First-principles data

ordered Sn0.5Ge0.5 (P63/mmc) (pressurized to 4.5 GPa) was studied in r²SCAN (remark: doubtful), where its DOS at the Fermi level equals 0.509 states/eV per atom. Within PBE, HfTiTaN3 (P3m1) is found to have a formation energy of -1.41 eV/atom. Within r²SCAN, CuSnCaO3 (P4mm) (remark: doubtful: it includes the strain energy of another functional's geometry) is found to have a formation energy of -1.65 eV/atom. Within LDA, a two-dimensional crystal of ordered Hf0.5Ti0.5Se2 (uniaxially strained by +4% along a shortest lattice vector, transverse dimensions unchanged) is found to have a vacuum work function of 5.56 eV. Hf3Ge2SiN8 (Pm) was studied in PBEsol, where its volume equals 14.0 Å^3/atom. Within PET-OMat-S (machine-learned potential), Co4GaGe3 (Pmc21) (at 6 GPa) is found to have a volume of 12.8 Å^3/atom. Within PBE+D3, α-quartz silicon(IV) oxide is found to have a formation energy of -2.81 eV/atom. In experiments on SiO2 (P3221), the formation enthalpy is -911.5 kJ/mol (low-temperature quartz, 298 K). A two-dimensional crystal of ReMoS4 (biaxial strain ε_∥ = +3%) was studied in MACE-MPA-0 (machine-learned potential), where its strain energy equals 32.35 meV per atom and its mean normal membrane stress (tension positive) equals 5.354 N/m. Within r²SCAN, Zr3Ge3N8 (C2) is found to have a lattice constant a of 9.646 angstrom, a lattice parameter b of 7.554 angstrom, a c-axis lattice parameter of 6.793 angstrom, a D_calc of 5.603 g cm⁻³, an average nearest-neighbor distance of 1.890 angstrom and a conventional unit cell angle β of 133.7 deg. Within PBEsol, Hf4NbN5 (R-3m) is found to have a D_calc of 13.05 g cm⁻³, an average nearest-neighbor distance of 2.225 angstrom, a lattice constant a of 3.163 angstrom, a c-axis lattice parameter of 38.62 angstrom and an avg. NN distance at the Hf site (6 neighbors) of 2.235 angstrom. Within MACE-MPA-0 (machine-learned potential), BaSnP2O8 (C2/m) (-3% uniaxial strain along [010]) is found to have a volume of 14.8 Å^3/atom. In the lab, unstrained BaSnP2O8 (C2/m) shows a volume of 14.13 Å³/atom (293 K, diffraction). InHfBaSi2 (Cmmm) was studied in PET-OMAD-S (machine-learned potential), where its volume equals 23.4 Å^3/atom. Ru5Eu2Ge9 (I4/mmm) was studied in PBE+U, where its magnetic moment per atom equals 0.00 μB per atom. AlYPAs (Pmm2) was studied in PBEsol, where its formation energy equals -0.62 eV/atom. ZrMoN2 (R-3m) was studied in PET-OMat-S (machine-learned potential), where its volume equals 11.0 Å^3/atom. SbF3 (Swarts reagent) (Pm-3m) was studied in LDA (remark: doubtful), where its lowest q = 0 optical phonon frequency ν_opt (minus sign if imaginary) equals -187.4 1/cm. Within LDA, rock-salt barium monosulfide (Fm-3m) (pressurized to 1 GPa) is found to have a volume of 30.4 Å^3/atom. Experimentally, BaS (Fm-3m) at ambient pressure has a volume of 32.58 Å³/atom (diffraction). Within PET-MAD-S 1.6+D3(BJ) (machine-learned potential), Sb2Se2Te (R3m) (+2% biaxial strain in the (0001) plane) is found to have a volume of 29.4 Å^3/atom. Experiment gives unstrained Sb2Se2Te (R3m) a volume of 28.79 Å³/atom (diffraction). Within WC, PbBaN2C2S2Cl2 (Pm) (-1.6% [010] uniaxial strain) is found to have a volume of 21.3 Å^3/atom. Within PET-OMat-S (machine-learned potential), WInAl5O12 (P1) (-0.5% (001) biaxial strain) is found to have a strain energy of 0.421 meV per atom and an average in-plane stress (tensile positive) of -1.303 GPa. Within PBEsol, Heusler Co2MnSb is found to have a lattice constant a of 5.931 angstrom, a D_calc of 9.379 g cm⁻³ and an average nearest-neighbor distance of 2.568 angstrom. La2AuO4 (I4/mmm) was studied in SevenNet-l3i5 (machine-learned potential), where its formation energy equals -2.47 eV/atom. Within PBEsol, InB3N4 (P-43m) is found to have a Poisson's ratio ν_H in the Hill approximation of 0.270, a Vickers hardness H_V from an empirical formula of 22.78 GPa, a longitudinal wave velocity of the polycrystalline aggregate of 9.506 km s⁻¹, a shear sound speed (polycrystalline) of 5.337 km s⁻¹ and a Debye temperature Θ_D from the average sound velocity of 885.4 K. Within r²SCAN, AlCu2ScO4 (P-3m1) is found to have an incompressibility of 164 GPa.